| formula | space group | theory | remark | static permittivity | observed |
|---|---|---|---|---|---|
| SrSb₂O₆ | P6₃/mcm | r²SCAN | - | 8.4 | - |
| CaYCuSe₂S | Cmcm | r²SCAN | - | 16.8 | - |
| columbite-type MgNb₂O₆ | - | r²SCAN | - | 21.7 | static permittivity = 21.7 (powder, microwave dielectric measurement) |
| Cu₃(OH)₂F₄ | P2₁/c | r2SCAN and HSE06 | - | 6.0 | - |
| SiTe₂ | P2₁/c | r2SCAN and r2SCAN+rVV10 | - | 8.9 | - |
| Gd₄Al₄O₁₁ | Pm | r2SCAN and PBEsol | - | 24.6 | - |
| ZnSe₂O₅ | Pbcn | r²SCAN | - | 11.3 | - |
| NaMn(SCN)3·3H2O | P-3 | r2SCAN+rVV10 and HSE06 | - | 6.3 | - |
| KH₃PO₃F | P2₁/c | r²SCAN | - | 4.8 | - |
| Ho₂S₃ | P2₁/m | r²SCAN | - | 15.4 | - |
| CuCdF₄ | I4/mcm | r2SCAN and HSE06 | - | 6.9 | - |
| SrZr₃O₄F₆ | Fm3̄m | r²SCAN | - | 16.8 | - |
| Sr₂CaO₃ | Fddd | r²SCAN | - | 17.1 | - |
| Ho(TeO₃)Cl | Pnma | r²SCAN | - | 9.6 | - |
| K5V3F14 | Cccm | r2SCAN+U and HSE06 | - | 7.6 | - |
| BaNiFeF₇ | Cc | r2SCAN+U and HSE06 | - | 9.0 | - |
| tetragonal Ruddlesden-Popper Sr₃Hf₂O₇ | I4/mmm | r²SCAN | - | 105.0 | - |
| monoclinic Ba₂MgSi₂O₇ | - | r²SCAN | - | 8.8 | static permittivity = 8 (polycrystal, microwave dielectric measurement) |
| Fe₁₁O₁₂ | P1̄ | r2SCAN+U and HSE06 | - | 17.7 | - |
| CaAgFeF6 | P42nm | r2SCAN+U and HSE06 | - | 7.0 | - |
| Cu₄HfSe₄ | I4̄2m | r²SCAN | - | 9.2 | - |
| Mg14NiAlO16 | Pmmm | r2SCAN+U and HSE06 | - | 20.3 | - |
| BaAgB3S6 | Cc | r²SCAN | - | 7.2 | - |
| NbVF₆ | Fm3̄m | r2SCAN+U and HSE06 | has imaginary modes | 4.7 | - |
| Sr₆CoRu₂O₁₂ | C2/m | r2SCAN+U and PBEsol+U | - | 20.9 | - |
| CuGaTeS | Cc | r²SCAN | - | 12.2 | - |
| Co(C₂H₈N₂)(C₂O₄) | P1̄ | r2SCAN+rVV10 and HSE06 | - | 3.8 | - |
| MgSnN₂ | I4̄2d | r²SCAN | - | 9.6 | - |
| alpha-V₂O₅ | - | r2SCAN and r2SCAN+rVV10 | - | 18.1 | static permittivity = 13.8 |
| CaZnO₂ | Pna2₁ | r²SCAN | - | 8.8 | - |
| Ba₃MnSn₂O₉ | P3̄m1 | r2SCAN+U and HSE06 | - | 22.2 | - |
| GaAlTeS | P3m1 | r2SCAN and r2SCAN+rVV10 | - | 8.9 | - |